As₆Ga₂In₅P [R3m, no. 160], +1.5% biaxial strain in the (0001) plane by DFT-PBEsol => a 4.263 Å, length of lattice vector c 71.54 Å, D_calc 5.282 g/cc, average nearest-neighbor distance ⟨dNN⟩ 2.558 Å, shortest As–X distance (X in the first shell) 2.455 Å, first-shell As bond distance (max.) 2.642 Å
NbO₅Ta [P2₁/m, no. 11], -1.2% uniaxial strain along [010] by DFT-PBE => a 3.886 Å, b 7.670 Å, length of lattice vector c 6.810 Å, D_calc 5.992 g/cc, average nearest-neighbor distance ⟨dNN⟩ 1.919 Å, shortest O–X distance (X in the first shell) 1.883 Å
AlAs₃Ga₂ [Imm2, no. 44], -1.6% biaxial strain in the (001) plane by DFT-PBEsol => a 3.963 Å, b 11.88 Å, length of lattice vector c 5.767 Å, D_calc 4.785 g/cc, average nearest-neighbor distance ⟨dNN⟩ 2.448 Å, shortest Al–X distance (X in the first shell) 2.445 Å
Zr3TiSi4 [Pm] by DFT-r2SCAN => a 5.248 Å, b 3.754 Å, length of lattice vector c 6.899 Å, D_calc 5.301 g/cc, average nearest-neighbor distance ⟨dNN⟩ 2.571 Å, β (conventional cell) 90.56 °
GaNi₂Sb [Pmn2₁, no. 31] by DFT-PBEsol => a 3.666 Å, b 5.512 Å, length of lattice vector c 5.834 Å, D_calc 8.701 g/cc, average nearest-neighbor distance ⟨dNN⟩ 2.421 Å
Sn3Ge3P5N3 [P-6] by DFT-PBEsol => a 9.671 Å, length of lattice vector c 3.382 Å, D_calc 4.673 g/cc, average nearest-neighbor distance ⟨dNN⟩ 2.148 Å
Al₆AsN₅ [R32, no. 155], at 4.5 GPa by rev-vdW-DF2 => a 5.643 Å, length of lattice vector c 16.72 Å, D_calc 3.316 g/cc, average nearest-neighbor distance ⟨dNN⟩ 1.874 Å, average distance from the Al site to its first coordination shell 1.843 Å
C₈NbTa₅V₂ [P2/m, no. 10], +0.5% uniaxial strain along [100] by DFT-r2SCAN => a 6.256 Å, b 3.120 Å, length of lattice vector c 8.789 Å, D_calc 11.57 g/cc, average nearest-neighbor distance ⟨dNN⟩ 2.185 Å, shortest Nb–X distance (X in the first shell) 2.206 Å
Y3Sc4N7 [Cm], -3% biaxial strain in the (001) plane by DFT-r2SCAN => a 14.02 Å, b 3.212 Å, length of lattice vector c 8.194 Å, D_calc 5.255 g/cc, average nearest-neighbor distance ⟨dNN⟩ 2.230 Å, shortest Y–X distance (X in the first shell) 2.242 Å
CdV2O6 [Fm-3m], at 10 GPa by DFT-PBE => a 7.373 Å, D_calc 5.142 g/cc, average nearest-neighbor distance ⟨dNN⟩ 1.928 Å, shortest V–X distance (X in the first shell) 1.843 Å, first-shell V bond distance (max.) 1.843 Å, (V − V0)/V0 -4.610 % [experiment: CdV2O6 (C2/m) at ambient pressure: density = 4280 kg/m³]
In2Ga2SSe3 [R3m], +0.8% biaxial strain in the (0001) plane by PBE+D3(BJ) => a 3.882 Å, length of lattice vector c 48.18 Å, D_calc 5.054 g/cc, average nearest-neighbor distance ⟨dNN⟩ 2.550 Å, shortest Se–X distance (X in the first shell) 2.511 Å, first-shell Se bond distance (max.) 2.628 Å
Bi2MnFeO6 [R3], +2% biaxial strain in the (0001) plane by DFT-PBEsol => a 5.601 Å, length of lattice vector c 13.08 Å, D_calc 8.759 g/cc, average nearest-neighbor distance ⟨dNN⟩ 2.034 Å, shortest O–X distance (X in the first shell) 1.936 Å, first-shell O bond distance (max.) 2.096 Å
NbScSi₂ [Pmn2₁, no. 31] by DFT-PBE => a 3.688 Å, b 6.948 Å, length of lattice vector c 5.172 Å, D_calc 4.863 g/cc, average nearest-neighbor distance ⟨dNN⟩ 2.542 Å
HfP₂S₆ [Fdd2, no. 43], -1% biaxial strain in the (001) plane by DFT-r2SCAN => a 7.892 Å, b 11.31 Å, length of lattice vector c 21.75 Å, D_calc 2.961 g/cc, average nearest-neighbor distance ⟨dNN⟩ 2.077 Å, shortest S–X distance (X in the first shell) 2.013 Å
monoclinic HfO₂ [P2₁/c, no. 14], -3% biaxial strain in the (001) plane by DFT-PBEsol => a 4.946 Å, b 5.019 Å, length of lattice vector c 5.418 Å, D_calc 10.52 g/cc, average nearest-neighbor distance ⟨dNN⟩ 2.031 Å, shortest Hf–X distance (X in the first shell) 1.994 Å [experiment: HfO2 (P21/c): a = 5.117, b = 5.175, c = 5.291 Å (on the paper's own axes); unstrained HfO2 (monoclinic, P21/c): density = 10.3 g/cm³ (powder)]
Co₃Cu₃NbTa [P6̄m2, no. 187], -1.2% biaxial strain in the (11-20) plane by DFT-r2SCAN => a 5.178 Å, length of lattice vector c 4.151 Å, D_calc 10.91 g/cc, average nearest-neighbor distance ⟨dNN⟩ 2.507 Å, shortest Co–X distance (X in the first shell) 2.508 Å, first-shell Co bond distance (max.) 2.728 Å
Ge₃O₈Si [C2, no. 5] by DFT-PBE => a 7.185 Å, b 7.177 Å, length of lattice vector c 7.190 Å, D_calc 3.350 g/cc, average nearest-neighbor distance ⟨dNN⟩ 1.708 Å, β (conventional cell) 90.08 °
Pb₆S₅Se [C2/m, no. 12], at 8 GPa by DFT-PBEsol => a 12.78 Å, b 5.720 Å, length of lattice vector c 8.102 Å, D_calc 8.767 g/cc, average nearest-neighbor distance ⟨dNN⟩ 2.840 Å, shortest Se–X distance (X in the first shell) 2.860 Å
MgZnSeTe [Pmm2], +1% biaxial strain in the (001) plane by DFT-PBEsol => a 4.252 Å, b 4.319 Å, length of lattice vector c 5.973 Å, D_calc 4.485 g/cc, average nearest-neighbor distance ⟨dNN⟩ 2.553 Å, shortest Se–X distance (X in the first shell) 2.506 Å
GeN₈Si₅ [R3̄m, no. 166], -3% biaxial strain in the (0001) plane by DFT-PBEsol => a 5.362 Å, length of lattice vector c 13.72 Å, D_calc 4.742 g/cc, average nearest-neighbor distance ⟨dNN⟩ 1.784 Å, shortest N–X distance (X in the first shell) 1.736 Å, first-shell N bond distance (max.) 1.925 Å
As₂O₇W [P2₁/c, no. 14], +1.6% biaxial strain in the (010) plane by DFT (LDA) => a 7.259 Å, b 7.236 Å, length of lattice vector c 10.59 Å, D_calc 5.364 g/cc, average nearest-neighbor distance ⟨dNN⟩ 1.741 Å, shortest As–X distance (X in the first shell) 1.703 Å
Ge₂MgO₅Zr [P3m1, no. 156] by r2SCAN+rVV10 => a 3.206 Å, D_calc 4.164 g/cc, average nearest-neighbor distance ⟨dNN⟩ 2.018 Å, shortest Ge–X distance (X in the first shell) 2.045 Å, first-shell Ge bond distance (max.) 2.047 Å
CoHf₃V₄Zr₆ [P6₃/mmc, no. 194] by DFT-PBE => a 8.774 Å, length of lattice vector c 8.100 Å
AlGaSb₂ [R3m, no. 160] by DFT-PBE => a 4.399 Å, length of lattice vector c 21.54 Å, D_calc 4.695 g/cc, average nearest-neighbor distance ⟨dNN⟩ 2.692 Å